Calculated properties

Sc2VAsO8 in Amm2 by GW (G0W0 from PBEsol) → onset of the high-absorption region (α ≥ 10/μm) 6.158 eV, reflectance R at λ = 589 nm 9.406 %, real part of the complex refractive index at 589 nm 1.885, extinction coefficient k at 589 nm 0.000, real part of the complex refractive index at 193 nm 2.614, extinction coefficient k at 193 nm 0.382
Ti2Mn2VNiAl2 in P-4m2 by r²SCAN → crystallographic density Dx 5.442 g/cc, average distance from each atom to its closest neighbor 2.613 angstrom, unit cell dimension a 4.288 angstrom, c 6.127 angstrom, average distance from the Ni site to its 8 nearest neighbors 2.610 angstrom
spinel cadmium gallate, 4 GPa by HSE06 → electron effective mass m* 0.25 mₑ
V6NiP in Pm-3 by r²SCAN → unit cell dimension a 4.632 angstrom, crystallographic density Dx 6.607 g/cc, average distance from each atom to its closest neighbor 2.380 angstrom
In6WO12 in R-3 by DD-RSH-CAM → theoretical band gap 4.45 eV
IrN2 in P21/c, -1% uniaxial strain along [010] by GGA-PBEsol → hole effective mass (harmonic mean over directions) 0.409 mₑ, strain-induced change in total energy 2.577 meV/atom, uniaxial stress (tension positive) -8.849 GPa
CsScH2P2O8 in P21/c by r2SCAN+D3(BJ) → volume 12.7 Å³/atom [measured: volume 12.88 Å³/atom (295 K, diffraction)]
barium tetragermanate in P321, biaxially strained by +0.8% in the (11-20) plane by GGA-PBEsol → ε(0) 12.0
V9Nb2 in C2/m, 12 GPa by LDA → average DOS within approximately ±0.4 eV of the Fermi level 1.520 states/eV per atom
BaCo2Ge2 in I4/mmm by PET-OMat-S (machine-learned potential) → volume 20.2 Å³/atom
InSO3H in P-1 by DD-r2SCANH → theoretical lowest direct bandgap 4.249 eV, median photon energy of the optical transitions 10.81 eV
ScInS2 in P63/mmc, biaxially strained by -1% in the (10-10) plane by r2SCAN+rVV10+SOC → hole effective mass (harmonic mean over directions) 0.276 mₑ, strain-induced change in total energy 1.670 meV/atom, mean in-plane normal stress in the tension-positive convention -1.228 GPa
RbAgC2 in P4/mmm by PET-MAD-S 1.6+D3(BJ) (machine-learned potential) → G_Hill 14.73 GPa, Young's modulus (Voigt–Reuss–Hill average) 38.33 GPa, C11 29.69 GPa, C12 18.18 GPa, C13 1.37 GPa, C33 276.9 GPa
Pb5H10N2Te2 in C2/c, 6 GPa by rVV10 → theoretical lowest direct bandgap 0.578 eV
Nb6WFe in Amm2 by GGA-PBEsol → theoretical band gap 0.00 eV
Nb6C5S in P-31m by LDA (VWN) → average DOS within approximately ±0.4 eV of the Fermi level 0.470 states/eV per atom
NaPrRuH6 in P42/mmc by GAM → volume 11.2 Å³/atom
Nb3Co2Mo2 in R-3m by BEEF-vdW → average DOS within approximately ±0.2 eV of the Fermi level 1.040 states/eV per atom, spin polarisation near the Fermi level 4.68 %, largest local spin magnetic moment μ_spin 1.415 Bohr magnetons
AgBiSiSe4 in I-4 by GGA-PBEsol → E_form -0.25 eV atom⁻¹
HfSi3C4 in Amm2, ordered variant in Pm by GGA-PBEsol → volume 11.7 Å³/atom
InAt in Fm-3m by r²SCAN → theoretical lowest direct bandgap 0.995 eV
ordered W0.25Mo0.75STe in P-6m2 by BEEF-vdW → E_form -0.47 eV atom⁻¹
C4H12Br4FeAs in F-43m by DD-RSH-CAM → theoretical band gap 5.95 eV
Pd3Cu2AgIn2 in R3m, in the unit cell of Pd3Au2AgIn2 by HSE06 → theoretical band gap 0.00 eV
sodium antimonate in Cmcm, uniaxially strained by +2% along [010], zero transverse strain by r²SCAN (remark: doubtful) → hole effective mass (harmonic mean over directions) 1.473 mₑ
2H-copper aluminum oxide in P63/mmc, +2.25% shear deformation between [1-100] and [0001] by rigid-ion Morse (force field) → strain-induced change in total energy -0.445 meV/atom, shear stress σs -0.621 GPa
KNaCu2S2 in Pnnm by PET-OMat-S (machine-learned potential) → G_Hill 25.16 GPa, Young's modulus (Voigt–Reuss–Hill average) 63.65 GPa, highest zone-center phonon frequency of the computed cell 313.4 cm⁻¹, relative energy E_rel (reference: Imm2 ordering) -0.848 meV/atom, VRH Poisson's ratio 0.265, vL (polycrystal) 4.771 km/s
SrZrP2O8 in P-3m1 by HSE06 → electron effective mass m* 0.79 mₑ
ordered NaTa0.5Nb0.5O3 in Imm2 by r2SCAN+rVV10 (remark: doubtful) → hole effective mass (harmonic mean over directions) 1.627 mₑ
Au2Sn3 in P63/mmc by v2-sregTM → average DOS within approximately ±0.2 eV of the Fermi level 0.442 states/eV per atom
BaCoCu2 in R-3m by r²SCAN → incompressibility 56 GPa
RuCo2GeSi2 in Amm2 by GGA-PBEsol (remark: doubtful: the average over energy may be far from the value at the Fermi level itself, and can even change the other way) → average DOS within approximately ±0.2 eV of the Fermi level 0.610 states/eV per atom